Crystal & Space group & System & Functional & Volume [Å³ per atom] & expt. \\
\hline
ordered Hf$_{0.25}$Zr$_{0.25}$Ti$_{0.5}$O$_2$ & Cmm2 & uniaxial strain ε = +1% along [100] & r²SCAN & 12 & - \\
Ru4HfZrSi4 & P4/mmm & - & WC & 15 & - \\
ZrTiV2O8 & Imm2 & - & MACE-MPA-0 (machine-learned potential) & 11 & - \\
Co$_2$PtNiSi$_4$ & Pm & -3% biaxial strain parallel to (001) & MACE-MPA-0 (machine-learned potential) & 12 & - \\
Sr$_3$VMnO$_8$ & R3m & +1% biaxial strain parallel to (0001) & GGA-PBEsol & 14 & - \\
WC-type MoC & - & - & GGA-PBE & 10 & - \\
half-Heusler LaPtBi & F-43m & - & SevenNet-0 (machine-learned potential) & 28 & - \\
SrO & P6$_3$/mmc & - & optB88-vdW & 17 & SrO (Fm-3m): volume = 17.18 Å³/atom (diffraction) \\
Mg$_2$LiGe & F-43m & - & r²SCAN & 19 & - \\
ordered Sn$_{0.5}$Ge$_{0.5}$S$_2$ & I-4 & - & PET-OMAD-S (machine-learned potential) & 26 & - \\
Zr$_3$V$_2$MnB$_6$ & Immm & - & GGA-PBE & 12 & - \\
CoNi$_3$Si$_4$ & R3 & -1% biaxial strain parallel to (0001) & GGA-PBE & 11 & - \\
cubic BaZrO3 & Pm-3m & +2.4% biaxial strain in the (110) plane & rigid-ion Morse (force field) & 15 & unstrained BaZrO3 (Pm-3m): volume = 14.73 Å³/atom (diffraction) \\
ordered CdSe$_{0.5}$Te$_{0.5}$ & P3m1 & - & PBE+rVV10L & 32 & - \\
Ni$_4$ZnO$_5$ & Immm & - & rigid-ion Morse (force field) & 9 & - \\
RuSi & P63/mmc & started as NiAs type & PET-OMat-S (machine-learned potential) & 14 & - \\
ordered Mg$_{0.75}$Zn$_{0.25}$O & R-3m & - & AM05 & 10 & - \\
Ga6AlP3As4 & R3m & - & PBE+D3 & 22 & - \\
NbTi$_3$C$_4$ & Pmmm & +2.4% biaxial strain parallel to (001) & GFN1-xTB (tight binding) & 10 & - \\
rock-salt LiBr & Fm-3m & - & PET-OMAD-S+D3(BJ) (machine-learned potential) & 19 & volume = 20.81 Å³/atom (diffraction) \\
Nb3AlCN3 & Pmm2 & - & PET-OMat-S (machine-learned potential) & 11 & - \\
Ruddlesden-Popper Sr$_2$TiO$_4$ & - & at 4 GPa & MACE-MPA-0 (machine-learned potential) & 14 & Sr2TiO4 (I4/mmm) at ambient pressure: volume = 13.58 Å³/atom (diffraction) \\
MoHfTe$_4$ & P-6m2 & - & rev-vdW-DF2 & 27 & - \\
Ti$_3$CrZn$_2$C & Fd-3m & - & GGA-PBE & 14 & - \\